Calculated properties

[PBE+U] CsCdCrF₆ (Imma): volume = 18.1 Å³ per atom
[DFT (r2SCAN)] Pb2FeTaO6 (P4/mmm), +1.6% biaxial strain in the (001) plane (remark: not the ground state; doubtful): volume = 13.1 Å³ per atom
[EAM (force field)] WMoCo₆ (P-6m2): volume = 12.2 Å³ per atom
[DFT-PBE] face-centered cubic Ir: volume = 14.5 Å³ per atom [experiment: volume = 14.15 Å³/atom (diffraction)]
[DFT (LDA)] GaAlAsSb (R3m): volume = 25.3 Å³ per atom
[GFN1-xTB (tight binding)] W3MoS8 (P-6m2), -0.75% biaxial strain in the (0001) plane: volume = 16.9 Å³ per atom
[DFT-PBEsol] Ga₅InAsSb₅ (Pmm2): volume = 28.5 Å³ per atom
[DFT-PBEsol] ZrPCl (P-4m2), at 1 GPa: volume = 20.6 Å³ per atom
[DFT-PBE] CuH₂AsO₄ (Pna2₁), under uniaxial strain of -1% in the [010] direction: volume = 12.9 Å³ per atom
[DFT-PBE] Ba3VP3 (P21/c): volume = 29.6 Å³ per atom
[DFT-PBE] ilmenite KSbO₃: volume = 16.1 Å³ per atom [experiment: volume = 15.11 Å³/atom (diffraction)]
[GFN1-xTB (tight binding)] Ga2AlAs3 (I-4m2): volume = 23.2 Å³ per atom
[DFT-PBE] ReNiP (P-62m): volume = 12.1 Å³ per atom
[DFT-PBEsol] CsRbGeI₆ (F-43m): volume = 39.5 Å³ per atom
[DFT-PBE] VW₂N₃ (Amm2): volume = 9.8 Å³ per atom
[MACE-MPA-0 (machine-learned potential)] SrCaTi2O6 (I-42m), -1.2% biaxial strain in the (001) plane: volume = 11.7 Å³ per atom